Simulation summary

[HSE06+D3] lithium copper vanadate in Imma, No. 74: optical dielectric constant = 4.23
[B3LYP] Pb3(B3O7)(NO3) in Pnma, No. 62: computed band gap = 4.91 eV
[PBE0] perovskite lanthanum indate, on the r2SCAN structure: computed lowest direct bandgap = 5.03 eV
[LAK] thallium selenoiodide in P4/mnc, No. 128: cell volume per atom = 42.4 Å^3/atom; vs lab value: volume = 37.04 Å³/atom (diffraction)
[revPBE] chalcostibite copper antimony disulfide: frequency of the highest optical mode at Γ with LO–TO splitting = 318 cm-1
[RPBE] CuCd(SeO3)2 in P21/c, No. 14 (remark: it relaxed far from the starting structure): ΔHf = -0.73 eV/atom
[r2SCAN+rVV10] jeppeite (potassium hexatitanate) in C2/m, No. 12: ΔHf = -3.25 eV/atom
[QSGW] tin hypothiodiphosphate in Pc, No. 7, on the r2SCAN structure: computed band gap = 3.65 eV
[BLYP] hafnium tin carbide MAX phase: C33 = 225 GPa, C44 = 75.8 GPa, C66 = 75.6 GPa
[optB88-vdW] beta-lithium gallium oxide: ΔHf = -2.21 eV/atom
[r2SCAN0] tetragonal BiOBr in P4/nmm: computed lowest direct bandgap = 4.44 eV; vs lab value: smallest direct gap = 3.0 eV (293 K, optical absorption)
[HSEsol] cubic Laves phase ScNi2: cell volume per atom = 13.1 Å^3/atom; vs lab value: volume = 13.84 Å³/atom (diffraction)
[DFT (LDA)] rhombohedral potassium iodate: static dielectric constant ε0 = 12.0; vs lab value: KIO3 (P1): static permittivity = 16.85 (298 K, at 2 MHz)
[hybrid DFT (HSE06)] Be2C in Fm-3m: cell length a = 4.312 angstrom; vs lab value: a = 4.342 Å (fluorite type)
[rVV10] cobalt triantimonide in Im-3, No. 204: cell volume per atom = 24.5 Å^3/atom; vs lab value: volume = 23.05 Å³/atom (diffraction)
[DD-RSH-CAM with spin-orbit coupling] RbPb2Br5 in I4/mcm, No. 140, on the r2SCAN+rVV10 structure: computed band gap = 4.04 eV; vs lab value: optical gap = 3.36 eV (tetragonal (NH4)Pb2Br5 type, powder, 300 K, diffuse reflectance UV-Vis)
[HSEsol] CuNb3O8 in P21/c: computed band gap = 1.96 eV; vs lab value: band gap = 1.3 eV (300 K)
[vdW-DF-cx] Na2Ti2As2O in I4/mmm: cell volume per atom = 17.8 Å^3/atom
[DFT (r2SCAN)] gamma-InSe in R3m: cell volume per atom = 30.8 Å^3/atom
[OFR2] palladium silicide in P-62m, No. 189: ΔHf = -0.68 eV/atom; vs lab value: formation enthalpy = -240.2 kJ/mol
[B3LYP] LaSbS2Br2 in P21/c, No. 14 (remark: it relaxed far from the starting structure): computed lowest direct bandgap = 3.62 eV
[PBEsol-1/2] tetragonal CsAuCl3 perovskite in I4/mmm, No. 139, on the r2SCAN+rVV10 structure: computed lowest direct bandgap = 0.98 eV
[CAM-B3LYP] SrSn2Se4 in Fdd2, No. 43, on the r2SCAN+rVV10 structure (remark: it relaxed far from the starting structure): computed band gap = 4.38 eV
[PBE+D3] EuZn2P2 in P-3m1, No. 164: Eu spin moment = 6.69 μB